We ran r²SCAN on V2Pd (#69) and found that its lattice constant a is 3.281 Å, its lattice constant b is 4.125 Å, its lattice constant c is 12.22 Å, its density is 8.364 g/cm³ and its mean distance to the nearest neighbour is 2.573 Å. When TaPt6Pb (#123) is calculated with optB88-vdW, the density of states within about 0.2 eV of the Fermi level is 0.582 states/eV per atom. We ran PBE+U on Ba2LaCr3O8 (#123) and found that its formation energy is -2.8 eV per atom. When NaGeO (I4/mmm) is calculated with MACE-MPA-0 (machine-learned potential) (remark: without LO-TO splitting), the highest zone-center phonon frequency is 706 cm⁻¹. When RbCaSbCl6 (#149) is calculated with PET-OMat-S (machine-learned potential), the lowest optical phonon at the zone centre (negative if imaginary) is 33.54 cm⁻¹. We ran OFR2 on bismuth oxyselenide (Bi2O2Se) (#139) (-1.5% [100] uniaxial strain) and found that its hole mass (harmonic mean over directions) is 0.506 m_e. Experiment gives unstrained Bi2O2Se (I4/mmm) a hole mass of 0.3 m_e (single crystal, transverse, ARPES). When MoSn2S2Se4 (#156) is calculated with r²SCAN (remark: doubtful: it includes the strain energy of another functional's geometry), the formation energy is -0.4 eV per atom. When Pb2RuTaO6 (#123) is calculated with HSE, the largest spin moment on one atom is 0.769 μB. When Ta8Ru3Zn (#123) (P = 8 GPa) is calculated with r²SCAN, the volume is 16 Å³ per atom. We ran SevenNet-0 (machine-learned potential) on Ca2GdIr (Cmcm) and found that its shear modulus (Hill average) is 11.60 GPa, its Young's modulus (Hill average) is 30.28 GPa, its Poisson's ratio (Hill average) is 0.305, its longitudinal speed of sound in a polycrystal is 2.629 km/s, its transverse speed of sound in a polycrystal is 1.392 km/s and its elastic Debye temperature is 149.4 K. We ran HSE on LiNbO3 (R3m) and found that its calculated smallest direct gap is 5.340 eV, its shear modulus (Hill average) is 25.89 GPa, its Young's modulus (Hill average) is 73.06 GPa, its elastic constant C11 is 244.1 GPa, its elastic constant C12 is 124.5 GPa and its elastic constant C13 is 78.09 GPa. In the lab, LiNbO3 (R3c) shows a smallest direct gap of 4.3 eV (single crystal, 298 K, direct transition), a shear modulus of 68 GPa and a Young's modulus of 170 GPa. When cesium hexabromobismuthate(III) (Cs3BiBr6) (#225) is calculated with r²SCAN, the volume is 48 Å³ per atom. We ran WC on VMoSi3C5 (#156) (lattice fixed to that of TaMoSi3C5) and found that its calculated band gap is 0.0 eV. When Na2InGaTe4 (#121) is calculated with GGA-PBEsol, the formation energy is -0.5 eV per atom. We ran HSE on AcCuF6 (#166) (remark: not the ground state) and found that its net magnetic moment is 0.2 μB per atom. We ran HSE on Mg4Nb2O9 (#150) (P321 ordered phase, 8% dissimilar pairs) and found that its density is 4.396 g/cm³, its mean distance to the nearest neighbour is 1.988 Å, its lattice constant a is 5.121 Å and its lattice constant c is 14.21 Å.